Compound & Space group & Case & Theory & Remark & Result & observed \\
\hline
triclinic K3Ba(CN2)(OCN)3 & P1 & - & derived from HSE06, and from the study of self-trapping (r2SCAN, with the carrier's self-interaction removed), with any spin-orbit correction & - & calculated Eg (incl. any SOC shift) − STH level depth 2.54 eV & - \\
LiLaCo26Ni14Al4B12 & R3m & - & r²SCAN & - & E_form -0.2 eV atom⁻¹ & - \\
rhombohedral Al3VO6 & R3 & - & r²SCAN & - & E_form -3.1 eV atom⁻¹ & - \\
monoclinic CdBe4Te5 & C2 & - & r2SCAN+rVV10 & - & E_form -0.4 eV atom⁻¹ & - \\
monoclinic CuVO2 & C2/m & - & r2SCAN+U & the magnetic order is undecided & total magnetic moment per atom 0.0 μ_B/atom & - \\
RaYPd4Ge2Si2 & P4/mmm & (001) surface & r²SCAN & - & vacuum work function 1.6 eV & - \\
In6Al6SbAs11 & P2221 & - & HSE & - & calculated minimum direct band gap 1.36 eV; calculated E_gap with SO coupling 1.21 eV & - \\
TaIrPd2 & I4/mmm & - & r²SCAN & - & modulus of rigidity 110 GPa; Young's modulus of elasticity 289 GPa & - \\
monoclinic ordered LiIn0.5Al0.5Te0.5Se1.5 & Pc & - & r2SCAN+rVV10 & - & bulk modulus 36 GPa & - \\
tetragonal Al2BiSb & I-42d & Be(Al) & the study of a defect (r2SCAN+rVV10, against HSE06's band edges) & - & mid-gap defect formation energy in the most favourable chemical-potential limit 0.48 eV & - \\
orthorhombic CaPd3O4 & Cmmm & - & r2SCANh & - & calculated minimum direct band gap 1.47 eV; calculated E_gap with SO coupling 1.19 eV; volumetric mass density 7.26 g/cm3; ΔE vs. competing phases 81 meV per atom & CaPd3O4 (cubic NaPt3O4-type, Pm-3n): band gap 0.25 eV (ceramic, transport measurements) \\
trigonal CaSnF6 & P-31c & - & r²SCAN & - & electron density-of-states effective mass 0.76 m_0; hole density-of-states effective mass 34.62 m_0; minimum CB to CB+1 separation ΔE_min around the CBM 0.72 eV; m*e along the lightest axis 0.76 m_0; electron effective mass in the heaviest direction 0.79 m_0; splitting between the spin-up and spin-down conduction band minima 0.00 eV & - \\
β-CuAlO2 & - & (110) face & r²SCAN & - & E_surf 1.1 J m-2 & - \\
orthorhombic Sc3B5O12 & Pmna & - & r²SCAN & - & volumetric mass density 3.76 g/cm3; ΔE vs. competing phases -14 meV per atom; cohesive energy per atom 6.96 eV atom⁻¹ & - \\
trigonal Lu8Zr7N6 & P-31m & neutral V(N) & r²SCAN & - & vacancy-induced Δμ_tot 0.00 μ_B & - \\
cubic MnGa4 & Im-3m & (110) face & r²SCAN & on (110), O next to Ga, H to Ga and Mn & DFT-r2SCAN reaction barrier for H2O dissociation from the adsorbed molecular precursor 0.82 eV; Ea(H2O(g) dissociative adsorption, r2SCAN) 0.47 eV; r²SCAN transition state energy for dissociative chemisorption of H2O 0.47 eV & - \\
monoclinic Ca6Bi2S9 & C2/c & nonmagnetic calculation & r2SCAN+rVV10 & - & cell volume per atom 24 Å³ per atom & - \\
orthorhombic KSnIBr2 & Pnma & - & r²SCAN & - & modulus of rigidity 7 GPa; Young's modulus of elasticity 18 GPa & - \\
Ni18ZnGa11Al6 & P-62m & - & r²SCAN & - & volumetric mass density 6.83 g/cm3; cohesive energy per atom 4.26 eV atom⁻¹; density of states at the Fermi level 0.378 per eV per atom & - \\
PbHg6In8Te20 & I-4 & - & r2SCAN+rVV10 & - & calculated bandgap energy 0.3 eV & - \\
Ti2Mo2SnC3 & P63/mmc & - & r²SCAN & - & E_form -0.5 eV atom⁻¹ & - \\
LuAcS3 & Pnma & - & r2SCAN+rVV10 & - & bulk modulus 78 GPa & - \\
monoclinic HfSnO4 & P2/c & (111) face & r²SCAN & - & molecular H2 adsorption energy (DFT, r2SCAN) -0.21 eV & - \\
orthorhombic CsU2Pt4 & Immm & - & r²SCAN & - & total magnetic moment per atom 0.0 μ_B/atom & - \\